First-principles data

BLYP gives Ru4CuAl5 (P4/mmm) a theoretical band gap of 0.0 eV.

HISS+SOC gives C6H8As2 (No. 14) (at 4 gigapascals) a theoretical smallest direct gap of 1.829 eV and a hole mass (harmonic mean over directions) of 0.403 m_e.

GGA-PBEsol predicts that Gd3In5O12 (Ia-3d) has a Poisson's ratio (Hill average) of 0.327, a longitudinal speed of sound in a polycrystal of 5.298 km/s, a transverse speed of sound in a polycrystal of 2.685 km/s and an elastic Debye temperature of 373.0 K.

GGA-PBEsol predicts that Sc2Ru4GaSn (No. 123) has a volume of 15 Å³/atom.

GGA-PBEsol gives Ag2InSeS2 (No. 9) ((001) biaxial strain, ε_∥ = +3%, ε_⊥ = 0) (remark: doubtful: the average over energy may be far from the value at the Fermi level itself, and can even change the other way) a density of states within about 0.4 eV of the Fermi level of 0.488 states/eV per atom.

vdW-DF-cx gives Ba2CdB2O6 (R-3m) a lowest optical phonon at the zone centre (negative if imaginary) of 55.08 cm⁻¹.

SevenNet-0 (machine-learned potential) gives LiBa4Nb3O12 (No. 229) a volume of 15 Å³/atom. Experimentally, LiBa4Nb3O12 (P63mc) has a volume of 13.91 Å³/atom (diffraction).

GGA-PBEsol predicts that Ta3VAu2 (No. 1) has a formation energy of -0.1 eV/atom.

HSE gives WMo2S2Se2Te2 (No. 156) (P3m1-ordered, unlike-pair fraction 8%) (remark: doubtful: it includes the strain energy of another functional's geometry) an energy relative to the P3m1 order with 0% unlike pairs of -1.229 meV/atom.

HSE06@PBE predicts that B4 MgSe (-1.5% [1-100] uniaxial strain) has a theoretical smallest direct gap of 3.608 eV. Measurements on unstrained MgSe (zinc blende, F-43m) find a band gap of 4.05 eV (300 K).

SOGGA gives YHfNi2 (No. 123) (remark: without LO-TO splitting) a highest zone-center phonon frequency of 174 cm-1.

rMS-RPBEl gives V4CrCo3 (No. 123) a density of states within about 0.2 eV of the Fermi level of 0.692 states/eV per atom, a spin polarisation near the Fermi level of 63.04 % and a largest spin moment on one atom of 1.348 μB.

B1WC gives Na2PbI4 (No. 74) (Imma-ordered, unlike-pair fraction 62%) (remark: doubtful: it includes the strain energy of another functional's geometry) an energy relative to the Cmmm order of 57.27 meV/atom.

r²SCAN predicts that LaMn2SiN (Cmcm) (-0.75% uniaxial strain along [100]) has a longest distance from N to its first shell of neighbours of 1.927 Å and a mean transverse strain of 0.205 %.

DFT-LDA gives ZnAl2HfN4 (I-42m) a theoretical band gap of 2.5 eV.

r2SCAN+rVV10 predicts that C2H4Sb4 (No. 9) (remark: doubtful: it includes the strain energy of another functional's geometry) has a formation energy of 0.2 eV/atom.

PET-OMAD-S (machine-learned potential) predicts that RuGeO4 (No. 65) has a lowest optical phonon at the zone centre (negative if imaginary) of 48.76 cm⁻¹.

HSE predicts that LiAgAlInS4 (No. 82) (+1.5% shear, axes [001] and [100]) (remark: doubtful) has a hole mass (harmonic mean over directions) of 1.485 m_e.

MVS gives Te2I (No. 12) (+6.75% shear, axes [001] and [010]) a theoretical band gap of 1.1 eV. When unstrained Te2I (phase not stated) is measured, the band gap is 0.69 eV (single crystal, thermal gap from conductivity, electrical conductivity vs temperature).

HSE gives BaCuO2 (No. 65) (-0.8% [010] uniaxial strain) an energy relative to the unstrained cell of 0.705 meV/atom and a uniaxial stress, positive in tension of -1.858 GPa.

HSE gives AlB2N2P (P3m1) a theoretical band gap of 1.2 eV.

r²SCAN predicts that Ta2TiGe3C6 (No. 156) has a density of states within about 0.4 eV of the Fermi level of 0.282 states/eV per atom, a shear modulus (Hill average) of 89.13 GPa, a Young's modulus (Hill average) of 230.5 GPa, an elastic constant C11 of 347.4 GPa, an elastic constant C12 of 111.2 GPa and an elastic constant C13 of 101.5 GPa.

MACE-MPA-0 (machine-learned potential) predicts that RuPtCuAl6 (P4mm) (remark: without LO-TO splitting) has a highest zone-center phonon frequency of 340 cm-1.

r²SCAN predicts that Ti2Pt3Ni3 (No. 47) has a volume of 13 Å³/atom.

PET-OMat-S (machine-learned potential) gives V2IrNi2Si4 (P3m1) a bulk modulus of 162 GPa.

GGA-PBEsol predicts that Mn2Rh3As (No. 164) (lattice fixed to that of Mn2Rh3Sb) has a net magnetic moment of 1.6 μB/atom.

HSE predicts that rhombohedral Al4C3 (+1.12% shear, axes [0001] and [11-20]) (remark: doubtful) has a mean electron effective mass of 0.34 m_e.

SevenNet-0 (machine-learned potential) gives Ca2TiSnO6 (Fm-3m) a volume of 13 Å³/atom.

r²SCAN predicts that HfTiNbSn (No. 99) has a bulk modulus of 126 GPa.

r2SCAN+D3(BJ) gives cinnabar-type HgSe (No. 154) (+2.4% shear, axes [11-20] and [1-100]) a hole mass (harmonic mean over directions) of 0.882 m_e, a median energy of the optical transitions of 3.756 eV, an energy relative to the unstrained cell of 0.701 meV/atom and a shear stress of 0.359 GPa. Measurements on unstrained HgSe (zinc blende, F-43m) find a hole mass of 0.78 m_e (single value).

r²SCAN gives CdWN2 (No. 194) (lattice fixed to that of ZnWN2) an elastic constant C13 of 338.9 GPa, an elastic constant C33 of 746.6 GPa, an elastic constant C44 of 169.1 GPa, a Poisson's ratio (Hill average) of 0.332, a longitudinal speed of sound in a polycrystal of 7.145 km/s and a transverse speed of sound in a polycrystal of 3.580 km/s.

MACE-MPA-0 (machine-learned potential) predicts that Ti5Te4 (No. 87) has a volume of 22 Å³/atom. When it is measured, the volume is 21.65 Å³/atom (diffraction).